Simulation summary

compound; symmetry; system; theory; remark; result; experiment
yttrium indium aluminum nitride YIn₃AlN₅; Imm2, no. 44; -; r2SCAN; -; heat of formation -0.62 eV/atom; -
bct-boron nitride; -; -; HSE06; -; "calculated Eg (direct) 7.330 eV; mh* (harmonic average over directions) 0.648 m0"; BN (hexagonal (h-BN), P63/mmc): smallest direct gap 6.4 eV (film, 300 K, photocurrent spectroscopy)
intermetallic Ta₂CrFeRu₂; C2/m, no. 12; +4.5% [100] uniaxial strain, lateral dimensions fixed; PBEsol; -; calculated energy band gap 0.00 eV; -
TiNi4Au; F-43m; at 2.5 GPa; WC; -; average DOS within approximately ±0.2 eV of the Fermi level 0.650 states/eV per atom; -
dimorphite (tetraarsenic trisulfide); -; (001)-plane biaxial strain: +1%; r2SCAN+D3(BJ); -; electron effective mass m* 1.00 m0; -
hafnium titanium niobium silicide HfTiNb₂Si₈; P2, no. 3; -; PBEsol; -; heat of formation -0.64 eV/atom; -
Sn2TiO4; P42/mbc; +3% uniaxial strain along [110]; PET-OMAD-S (machine-learned potential); -; V/N 15.4 Å³ per atom; -
Hg₄ZnSeTe₄; R3m, no. 160; uniaxial strain ε = +1% along [0001]; GAM; doubtful: the differences between the cells may be largely numerical noise or rounding; E_strain 0.395 meV atom⁻¹; -